Calculated properties

We ran r2SCAN+rVV10 on PdO2F2 (P-1, No. 2) (remark: doubtful) and found that its lattice constant a is 4.662 Å.

We ran r2SCAN on SnGeSi4 (Imm2) (at 0.5 GPa) and found that its lattice constant a is 3.988 Å, its lattice constant b is 3.994 Å, its lattice constant c is 17.00 Å, its density is 3.725 g/cm³, its mean distance to the nearest neighbour is 2.420 Å and its shortest distance from Si to its first shell of neighbours is 2.381 Å.

When M-fergusonite lutetium orthoniobate (+1% biaxial strain in the (001) plane) is calculated with HSE06, the lattice constant a is 7.057 Å, the lattice constant b is 10.97 Å, the lattice constant c is 5.050 Å, the density is 7.644 g/cm³, the mean distance to the nearest neighbour is 1.936 Å and the shortest distance from O to its first shell of neighbours is 1.846 Å. When LuNbO4 (C2/c) is measured, a = 6.981, b = 10.827, c = 5.041 Å (single crystal, single-crystal X-ray diffraction, on the paper's own axes).

When tin dibromide (C2/m, No. 12) (+1.5% uniaxial strain along [100]) is calculated with r2SCAN+rVV10, the lattice constant a is 13.35 Å, the lattice constant b is 4.250 Å, the lattice constant c is 9.942 Å, the density is 4.922 g/cm³, the mean distance to the nearest neighbour is 2.886 Å and the shortest distance from Sn to its first shell of neighbours is 2.797 Å. As measured, unstrained SnBr2 (Pnma) has a density of 4.92 g/cm³.

We ran r2SCAN+D3(BJ) on GeSiC2 (P-6m2) (at 6 GPa) and found that its lattice constant a is 3.124 Å, its lattice constant c is 6.190 Å, its density is 3.958 g/cm³, its mean distance to the nearest neighbour is 1.804 Å, its shortest distance from Ge to its first shell of neighbours is 1.804 Å and its longest distance from Ge to its first shell of neighbours is 1.804 Å.

We ran HSE06 on ZnGaAlS2O2 (C2, No. 5) (+1% biaxial strain in the (001) plane) and found that its lattice constant a is 6.836 Å, its lattice constant b is 9.395 Å, its lattice constant c is 4.888 Å, its density is 3.637 g/cm³, its mean distance to the nearest neighbour is 1.971 Å and its shortest distance from Al to its first shell of neighbours is 1.780 Å.

When BaCaGa4O8 (Imm2) is calculated with r2SCAN, the lattice constant a is 8.235 Å, the lattice constant b is 9.186 Å, the lattice constant c is 5.159 Å, the density is 4.972 g/cm³, the mean distance to the nearest neighbour is 1.945 Å and the shortest distance from Ba to its first shell of neighbours is 2.754 Å. In experiments on it, a = 8.254, b = 9.208, c = 5.161 Å (293 K, diffraction, on the paper's own axes).

We ran HSE06+D3 on trigonal Se (P3121) (+0.75% uniaxial strain along [1-100]) and found that its lattice constant a is 4.595 Å, its lattice constant c is 4.897 Å, its density is 4.417 g/cm³, its mean distance to the nearest neighbour is 2.349 Å, its shortest distance from Se to its first shell of neighbours is 2.349 Å and its longest distance from Se to its first shell of neighbours is 2.349 Å. In the lab, unstrained Se (grey hexagonal, P3121) shows a = 4.366, c = 4.959 Å. In the lab, unstrained Se (metallic, P3121) shows a density of 4.79 g/cm³ (298 K).

When Au3AgZn2 (P4/mmm, No. 123) is calculated with r2SCAN (remark: doubtful: the k-mesh, or the interpolation on it, may be too coarse), the lattice constant a is 3.109 Å and the lattice constant c is 10.07 Å.

When BaPdSn2 (R-3m, No. 166) is calculated with r2SCAN, the lattice constant a is 4.577 Å, the lattice constant c is 19.02 Å, the density is 6.948 g/cm³ and the mean distance to the nearest neighbour is 2.960 Å.

When Cd3HgSTe3 (Pm) (at 1.5 GPa) is calculated with HSE06, the lattice constant a is 7.319 Å, the lattice constant b is 4.466 Å, the lattice constant c is 7.750 Å, the density is 6.246 g/cm³, the mean distance to the nearest neighbour is 2.672 Å and the shortest distance from S to its first shell of neighbours is 2.552 Å.

When ordered ZnSn0.75Ge0.25N2 (P1, No. 1) (at 10 GPa) is calculated with HSE06, the lattice constant a is 5.290 Å, the lattice constant b is 5.648 Å, the lattice constant c is 6.541 Å, the density is 6.816 g/cm³, the mean distance to the nearest neighbour is 1.951 Å and the shortest distance from Ge to its first shell of neighbours is 1.840 Å.

We ran r2SCAN on dilithium oxide (P42/mnm, No. 136) (-2.4% biaxial strain in the (110) plane) and found that its lattice constant a is 4.240 Å, its lattice constant c is 2.987 Å, its density is 1.849 g/cm³, its mean distance to the nearest neighbour is 1.857 Å, its shortest distance from O to its first shell of neighbours is 1.839 Å and its longest distance from O to its first shell of neighbours is 1.898 Å. When unstrained Li2O (fluorite, Fm-3m) is measured, the density is 2.01 g/cm³ (X-ray).

When ordered Mg0.5Cd0.25Zn0.25Te (Cm, No. 8) (-0.75% uniaxial strain along [010]) is calculated with r2SCAN, the lattice constant a is 16.81 Å, the lattice constant b is 4.486 Å, the lattice constant c is 7.855 Å, the density is 4.672 g/cm³, the mean distance to the nearest neighbour is 2.729 Å and the shortest distance from Te to its first shell of neighbours is 2.672 Å.

When KAgC2 (P4/mmm, No. 123) (-1.5% biaxial strain in the (110) plane) is calculated with HSE06, the lattice constant a is 4.291 Å, the lattice constant c is 5.237 Å, the density is 2.945 g/cm³, the mean distance to the nearest neighbour is 1.883 Å, the shortest distance from K to its first shell of neighbours is 3.067 Å and the longest distance from K to its first shell of neighbours is 3.125 Å.

We ran r2SCAN on YNiB2 (Amm2, No. 38) (+1.5% uniaxial strain along [100]) and found that its lattice constant a is 3.885 Å, its lattice constant b is 4.776 Å, its lattice constant c is 5.934 Å, its density is 5.104 g/cm³, its mean distance to the nearest neighbour is 1.970 Å and its shortest distance from Y to its first shell of neighbours is 2.738 Å.

When LaPd2Au2Ag (Imm2, No. 44) is calculated with r2SCAN, the lattice constant a is 5.455 Å, the lattice constant b is 5.541 Å, the lattice constant c is 7.701 Å, the density is 12.18 g/cm³, the mean distance to the nearest neighbour is 2.870 Å and the mean distance from Au to its 6 nearest neighbours is 2.733 Å.

We ran r2SCAN on In5Ga2Sb3As4 (R3m) (-2.4% uniaxial strain along [0001]) and found that its lattice constant a is 4.398 Å, its lattice constant c is 73.35 Å, its density is 5.590 g/cm³, its mean distance to the nearest neighbour is 2.616 Å, its shortest distance from In to its first shell of neighbours is 2.608 Å and its longest distance from In to its first shell of neighbours is 2.794 Å.

We ran r2SCAN on ordered Sn0.375Si0.125Ge0.5 (Amm2, No. 38) and found that its lattice constant a is 4.231 Å, its lattice constant b is 8.464 Å, its lattice constant c is 12.03 Å, its density is 5.202 g/cm³ and its mean distance to the nearest neighbour is 2.535 Å.

We ran HSE06 on BaO3 (Aea2, No. 41) (remark: doubtful: two programs disagree under PBEsol) and found that its lattice constant a is 6.022 Å.

We ran HSE06 on TlLiMg3O4 (Cm, No. 8) and found that its lattice constant a is 11.37 Å, its lattice constant b is 3.450 Å, its lattice constant c is 8.004 Å, its density is 5.072 g/cm³, its mean distance to the nearest neighbour is 2.044 Å and its β of the conventional cell is 133.4 °.

We ran HSE06 on ordered MgSe0.125S0.125Te0.75 (Pm, No. 6) (-1% uniaxial strain along [010]) and found that its lattice constant a is 7.251 Å, its lattice constant b is 8.837 Å, its lattice constant c is 7.756 Å, its density is 3.579 g/cm³, its mean distance to the nearest neighbour is 2.624 Å and its shortest distance from Se to its first shell of neighbours is 2.581 Å.

We ran r2SCAN on B2AsN (P-4m2) and found that its lattice constant a is 2.988 Å, its lattice constant c is 4.274 Å, its density is 4.809 g/cm³, its mean distance to the nearest neighbour is 1.782 Å, its shortest distance from B to its first shell of neighbours is 1.718 Å and its longest distance from B to its first shell of neighbours is 1.718 Å.

We ran r2SCAN on wurtzite gallium(III) antimonide and found that its lattice constant a is 4.321 Å, its lattice constant c is 7.130 Å, its density is 5.517 g/cm³, its mean distance to the nearest neighbour is 2.652 Å and its mean distance from Sb to its 4 nearest neighbours is 2.655 Å. Experiment gives GaSb (cubic, F-43m) a density of 5.61 g/cm³.

We ran PBEsol on Ba2Sr2Ti2Te7Se (P1) (at 6 GPa) and found that its lattice constant a is 6.821 Å, its lattice constant b is 6.449 Å, its lattice constant c is 9.856 Å, its density is 6.266 g/cm³, its mean distance to the nearest neighbour is 2.700 Å and its shortest distance from Te to its first shell of neighbours is 2.512 Å.

When TiIrZnAl (F-43m, No. 216) (-1% uniaxial strain along [111]) is calculated with r2SCAN, the lattice constant a is 6.109 Å, the density is 9.688 g/cm³, the mean distance to the nearest neighbour is 2.619 Å, the shortest distance from Al to its first shell of neighbours is 2.617 Å, the longest distance from Al to its first shell of neighbours is 2.654 Å and the mean transverse strain is 0.230 %.

When TaNiSi (F-43m) is calculated with r2SCAN, the lattice constant a is 5.630 Å, the density is 9.967 g/cm³, the mean distance to the nearest neighbour is 2.438 Å, the shortest distance from Ta to its first shell of neighbours is 2.438 Å and the longest distance from Ta to its first shell of neighbours is 2.438 Å.

When BaFeRhP2 (I-4m2, No. 119) (-0.5% uniaxial strain along [001]) is calculated with r2SCAN, the lattice constant a is 3.879 Å, the lattice constant c is 12.53 Å, the density is 6.309 g/cm³, the mean distance to the nearest neighbour is 2.488 Å, the shortest distance from Ba to its first shell of neighbours is 3.369 Å and the longest distance from Ba to its first shell of neighbours is 4.308 Å.

We ran r2SCAN+D3(BJ) on SeS2 (C2) and found that its lattice constant a is 7.733 Å, its lattice constant b is 4.321 Å, its lattice constant c is 4.604 Å, its density is 3.089 g/cm³, its mean distance to the nearest neighbour is 2.116 Å and its mean distance from Se to its 2 nearest neighbours is 2.236 Å.

We ran HSE06 on TiSi3C4 (P-4m2, No. 115) and found that its lattice constant a is 3.123 Å, its lattice constant c is 8.963 Å, its density is 3.423 g/cm³ and its mean distance to the nearest neighbour is 1.904 Å.

When ruthenium tetraoxide (I-42m, No. 121) (at 6 GPa) is calculated with HSE06+D3, the lattice constant a is 4.084 Å, the lattice constant c is 7.643 Å, the density is 4.301 g/cm³, the mean distance to the nearest neighbour is 1.666 Å, the shortest distance from Ru to its first shell of neighbours is 1.666 Å and the longest distance from Ru to its first shell of neighbours is 1.666 Å. Measurements on RuO4 (monoclinic, C2/c) at ambient pressure find a density of 3.29 g/cm³ (298 K).

We ran PBEsol on BiSbTe3 (P21/m, No. 11) and found that its lattice constant a is 7.372 Å, its lattice constant b is 4.278 Å, its lattice constant c is 11.17 Å, its density is 6.845 g/cm³, its mean distance to the nearest neighbour is 3.019 Å and its β of the conventional cell is 100.7 °.